Computed values

| Formula | Space group | Case | lab value | Functional | Remark | Result |
|---|---|---|---|---|---|---|
| CaMgCo2Si2 | P-3m1 | - | - | DFT-PBEsol | - | density of states N(E) averaged over approximately EF ± 0.2 eV 0.631 states/eV per atom; spin polarisation of the electronic states near the Fermi level -10.46 %; maximum local spin moment 0.246 μ_B |
| Zr2GeC MAX phase | P6_3/mmc | - | - | DFT-HSE06 | - | formation enthalpy -0.95 eV per atom |
| BaLaN | P4/nmm | - | - | MACE-MPA-0 (machine-learned potential) | - | formation enthalpy -0.76 eV per atom |
| AgLaSe2 | R-3m | - | - | DFT-r2SCAN | - | theoretical minimum vertical band gap 2.372 eV |
| Mg2MnAs2O8 | P-1 | - | - | PBEsol+SOC | - | maximum local spin moment 4.437 μ_B; max. abs. orbital moment on a single atom 0.001 μ_B |
| PbTa5C3Ge3 | P3m1 | - | - | DFT-r2SCAN | - | calculated density 10.34 g/cm³; average nearest-neighbour interatomic distance 2.277 angstrom; lattice parameter a 3.254 angstrom; unit cell dimension c 23.92 angstrom; average distance from the Ta site to the atoms in its nearest-neighbour shell 2.038 angstrom |
| LaPtIn4Ga2 | P4/mmm | (001) plane strained biaxially by +3%, remaining dimensions unchanged | - | DFT-PBEsol | - | density of states N(E) averaged over approximately EF ± 0.2 eV 0.339 states/eV per atom; elastic strain energy 19.69 meV atom⁻¹; mean in-plane stress σ∥ (positive = tensile) 4.429 GPa |
| CaCd2P2 | P-3m1 | (0001) plane strained biaxially by +2%, remaining dimensions unchanged | - | DFT-PBEsol | doubtful | mean electronic dielectric constant ε∞ 12.67; mean long-wavelength refractive index 3.559 |
| RbHg2GaTe4 | I222 | same cell size and shape as RbHg2InTe4 | - | DFT-r2SCAN | - | effective mass of electrons 0.24 m₀ |
| IrGe | Pnma | - | volume = 15.37 Å³/atom (diffraction) | DFT-r2SCAN | - | V/N 15.7 Å³/atom |
| CN6O | Pnma | +2.25% biaxial strain in the (001) plane, other dimensions held | - | r2SCAN0 | - | theoretical minimum vertical band gap 5.894 eV |
| Ca2IrPdZn | Imm2 | - | - | optPBE-vdW | doubtful: it includes the strain energy of another functional's geometry | formation enthalpy -0.61 eV per atom |
| Mg2HgZnS4 | Cm | - | - | GLLB-SC | - | effective mass of electrons 0.21 m₀ |
| C6H4F4Br2As2 | P-1 | - | - | DFT (LDA) | - | directionally averaged hole effective mass (harmonic mean) 1.480 m₀ |
| Ge5Si7C4 | Pm | under uniaxial strain of +1% in the [001] direction | - | DFT-r2SCAN | - | V/N 15.7 Å³/atom |
| CuAl5Se8 | F-43m | on the lattice of CuCr5Se8 | - | DFT-PBEsol | - | average nearest-neighbour interatomic distance 2.390 angstrom; average distance from the Al site to the atoms in its nearest-neighbour shell 2.499 angstrom |